CuAuO2 [R-3m]
functional: SevenNet-l3i5 (machine-learned potential)
volume: 14 Å³ per atom

Fe7Co4Ni3 [Pm]
functional: GGA-PBEsol
volume: 11 Å³ per atom

Mo4Co3 [R3], at 10 GPa
functional: GGA-PBE
volume: 13 Å³ per atom

FeZnO2 [P-6m2]
functional: DFT-LDA
remark: not the ground state
ΔHf: -1.2 eV atom⁻¹

BaAl4 [I4/mmm], -4.5% isotropic strain within the (100) plane
functional: PET-MAD-S 1.6 (machine-learned potential)
volume: 22 Å³ per atom

TiMoTe4 [C2/m]
functional: rev-vdW-DF2
shortest Ti–neighbor distance in the first coordination shell: 2.755 Å
longest center-to-vertex distance in the Ti coordination polyhedron: 2.780 Å

SrBaHf2O6 [P4/mmm]
functional: GGA-PBE
remark: doubtful
hole eff. mass (directional harmonic avg.): 1.235 m_e

L12 ScPt3 [Pm-3m]
functional: GGA-PBE
density: 16.27 g/cm³
mean NN distance: 2.833 Å
lattice parameter a: 4.006 Å
mean Sc-site bond distance (CN = 12): 2.833 Å
experiment: a = 3.958 Å (ordered Cu3Au type)

SnPtS2Se2 [P2/m]
functional: MACE-MPA-0+D3(BJ) (machine-learned potential)
volume: 22 Å³ per atom

Ir2Co3Ni [C2/m], -1.2% uniaxial strain along [001]
functional: SevenNet-0 (machine-learned potential)
strain energy: 1.115 meV per atom
uniaxial normal stress (compression negative): -2.475 GPa

Al2InN3 [P-3m1], +2% isotropic strain within the (0001) plane
functional: GGA-PBE
lattice parameter a: 3.088 Å
cell parameter along the c axis: 7.475 Å
density: 5.672 g/cm³
mean NN distance: 2.138 Å
shortest Al–neighbor distance in the first coordination shell: 2.097 Å
longest center-to-vertex distance in the Al coordination polyhedron: 2.129 Å

TiCr3O6 [R3]
functional: r²SCAN
remark: doubtful
volume: 10 Å³ per atom

TaMnFe4 [P-6m2]
functional: MACE-MPA-0 (machine-learned potential)
bulk elastic modulus: 154 GPa

PbZnSSe [Pmm2]
functional: GGA-PBEsol
ΔHf: -0.4 eV atom⁻¹

W3MoO12 [P4], -3% equibiaxial strain in (001), other strain components zero
functional: GGA-PBE
remark: doubtful
effective mass of electrons: 0.27 m_e

NbW3O8 [Cmmm], uniaxially strained by +3% along [001]
functional: GGA-PBEsol
remark: doubtful: the cells may differ in a second way, such as a distortion that only some of them made, so their differences needn't come from the stated change
DOS near EF (about ±0.4 eV): 0.397 states/eV per atom
strain energy: 35.73 meV per atom
uniaxial normal stress (compression negative): 9.838 GPa

Ga2PSb [P-4m2], ordering with P-4m2 symmetry, 17% of pairs unlike
functional: GGA-PBEsol
total energy with respect to the P-4m2 configuration with 33% unlike-atom pairs: -3.987 meV per atom

Co3Au2Ag3Sn4 [P2/m]
functional: GGA-PBE
lattice parameter a: 5.710 Å
unit cell dimension b: 4.295 Å
cell parameter along the c axis: 8.884 Å
density: 10.74 g/cm³
mean NN distance: 2.714 Å
lattice parameter β (conventional cell): 103.6 °

Cs2AgInCl6 double perovskite, uniaxially strained by -2% along [111]
functional: MACE-MPA-0+D3(BJ) (machine-learned potential)
strain energy: 1.023 meV per atom
uniaxial normal stress (compression negative): -0.558 GPa

AuSbTe2 [R3m], -4.5% equibiaxial strain in (11-20), other strain components zero
functional: GGA-PBE
mean NN distance: 2.825 Å
shortest Te–neighbor distance in the first coordination shell: 2.767 Å
longest center-to-vertex distance in the Te coordination polyhedron: 3.189 Å

AlB5As6 [Amm2]
functional: MACE-MPA-0+D3(BJ) (machine-learned potential)
remark: doubtful: it relaxed to a cell whose proportions differ from the given one's by over 8%
volume: 20 Å³ per atom

SrMgOS [R3m]
functional: GGA-PBE
hole eff. mass (directional harmonic avg.): 0.638 m_e

perovskite KZnF3
functional: HSE
computed direct band gap: 8.010 eV

AlNbO4 [P-4m2], at 4 GPa
functional: optB88-vdW
remark: doubtful
hole eff. mass (directional harmonic avg.): 1.060 m_e

HfZr4O10 [I4/m], -0.75% isotropic strain within the (001) plane
functional: GGA-PBEsol
hole eff. mass (directional harmonic avg.): 0.699 m_e
strain energy: 2.619 meV per atom
mean in-plane stress (negative in compression): -4.803 GPa

CaMnO3 [Pm-3m], at 7.5 GPa
functional: r²SCAN
lattice parameter a: 3.685 Å
density: 4.745 g/cm³
mean NN distance: 1.995 Å
shortest Mn–neighbor distance in the first coordination shell: 1.843 Å
longest center-to-vertex distance in the Mn coordination polyhedron: 1.843 Å
(V − V0)/V0: -3.355 %

Al2PAs [R3m], +0.75% isotropic strain within the (0001) plane
functional: GFN1-xTB (tight binding)
strain energy: 1.077 meV per atom
mean in-plane stress (negative in compression): 1.054 GPa

σ-Ta2Al [P42/mnm], at 2.5 GPa
functional: r²SCAN
lattice parameter a: 9.862 Å
cell parameter along the c axis: 5.173 Å
density: 12.84 g/cm³
mean NN distance: 2.643 Å
shortest Al–neighbor distance in the first coordination shell: 2.666 Å
longest center-to-vertex distance in the Al coordination polyhedron: 3.050 Å
experiment: Ta2Al (Nb2Al type, P42/mnm) at ambient pressure: a = 9.828, c = 5.232 Å; Ta2Al (P42/mnm) at ambient pressure: density 12.774 g/cm³ (X-ray)

Pb2SnTiO6 [P4mm]
functional: r²SCAN
remark: doubtful: it includes the strain energy of another functional's geometry
relative energy vs. the P4/mmm polymorph: -31.14 meV per atom

Ge3Si3N8 [R3]
functional: GGA-PBEsol
remark: doubtful
hole eff. mass (directional harmonic avg.): 1.468 m_e

orthorhombic tridymite (SiO2) [C2221], +4.5% uniaxial strain along [010]
functional: non-SCC DFTB (tight binding)
volume: 14 Å³ per atom
experiment: unstrained SiO2 (C2221): volume 15.08 Å³/atom (diffraction)

Mn5FeSn2 [Amm2]
functional: PET-OMat-S (machine-learned potential)
bulk elastic modulus: 173 GPa